Volume, by material and method

C15 ZrNi2
- calculated, HSE06: 13.77 Å³/atom
- calculated, PBEsol: 13.53 Å³/atom
- calculated, r2SCAN: 13.77 Å³/atom
- calculated, mBEEF: 13.6 Å³/atom
- calculated, PBE: 14.11 Å³/atom
- lab: 13.84 Å³/atom (diffraction)
- lab: 13.78 Å³/atom (diffraction)

KGaO2 (Pbca)
- calculated, HSE06: 15.25 Å³/atom
- calculated, r2SCAN: 15.03 Å³/atom
- lab: 15.07 Å³/atom (diffraction)

C13H14BN3O (P1)
- calculated, r2SCAN+rVV10: 9.63 Å³/atom
- lab: 10.20 Å³/atom (293 K, diffraction)

BaMg2Si2 (I4/mmm)
- calculated, PBE: 23.98 Å³/atom
- calculated, PBEsol: 23.22 Å³/atom
- calculated, optB88-vdW: 24.07 Å³/atom
- calculated, LDA: 22.62 Å³/atom
- calculated, r2SCAN: 23.86 Å³/atom
- lab: 23.98 Å³/atom (diffraction)

Li8La7Ge10 (Cmmm)
- calculated, r2SCAN: 21.67 Å³/atom
- lab: 21.44 Å³/atom (200 K, diffraction)

Nd(OH)2Cl (P21/m)
- calculated, r2SCAN: 12.71 Å³/atom
- calculated, MACE-MPA-0 (machine-learned potential): 12.83 Å³/atom
- calculated, PBEsol: 12.13 Å³/atom
- lab: 12.58 Å³/atom (diffraction)
- lab: 12.51 Å³/atom (141 K, diffraction)

C15 LuRh2
- calculated, PBE: 17.4 Å³/atom
- calculated, LDA: 16.23 Å³/atom
- calculated, PBE0: 16.95 Å³/atom
- calculated, r2SCAN: 16.99 Å³/atom
- calculated, HSE06: 16.94 Å³/atom
- lab: 16.58 Å³/atom (diffraction)
- lab: 16.99 Å³/atom (diffraction)

K4CoMo4O15 (P-3)
- calculated, r2SCAN+U: 15.62 Å³/atom
- lab: 15.53 Å³/atom (298 K, diffraction)

Rb2ScSi4O10F (I4/m)
- calculated, r2SCAN: 14.77 Å³/atom
- lab: 14.63 Å³/atom (298 K, diffraction)

LiYbW2O8 (P2/c)
- calculated, HSE06: 12.06 Å³/atom
- calculated, r2SCAN+D3: 11.78 Å³/atom
- calculated, PBEsol: 11.91 Å³/atom
- calculated, r2SCAN: 11.94 Å³/atom
- calculated, PBE0: 12.05 Å³/atom
- lab: 11.82 Å³/atom (diffraction)

C4H12N6O4S2 (C2/c)
- calculated, r2SCAN+rVV10: 9.47 Å³/atom
- lab: 10.26 Å³/atom (293 K, diffraction)

Ba7B4Se13 (C2/c)
- calculated, r2SCAN+rVV10: 28.74 Å³/atom
- lab: 28.81 Å³/atom (diffraction)

FeGeO3 clinopyroxene (C2/c)
- calculated, r2SCAN: 11.32 Å³/atom
- calculated, PBEsol: 11.01 Å³/atom
- calculated, HSE06: 11.52 Å³/atom
- calculated, PBE+U: 11.93 Å³/atom
- calculated, PET-OMat-S (machine-learned potential): 11.92 Å³/atom
- lab: 11.36 Å³/atom (diffraction)
- lab: 11.36 Å³/atom (diffraction)
- lab: 11.40 Å³/atom (diffraction)

MgRh6P4 (P-6m2)
- calculated, r2SCAN: 13.73 Å³/atom
- calculated, PBEsol: 13.53 Å³/atom
- calculated, MACE-MPA-0 (machine-learned potential): 14.11 Å³/atom
- calculated, PBE: 13.98 Å³/atom
- calculated, r2SCAN+rVV10: 13.63 Å³/atom
- lab: 13.69 Å³/atom (diffraction)

FeF2 (P42/mnm)
- calculated, WC: 11.88 Å³/atom
- calculated, MACE-MPA-0 (machine-learned potential): 12.95 Å³/atom
- calculated, HSEsol: 11.85 Å³/atom
- calculated, PBEsol: 11.84 Å³/atom
- calculated, r2SCAN: 11.99 Å³/atom
- lab: 12.16 Å³/atom (diffraction)

NaY3SiS7 (P63)
- calculated, r2SCAN: 20.49 Å³/atom
- calculated, r2SCAN+rVV10: 20.22 Å³/atom
- calculated, r2SCANh: 20.42 Å³/atom
- lab: 19.64 Å³/atom (diffraction)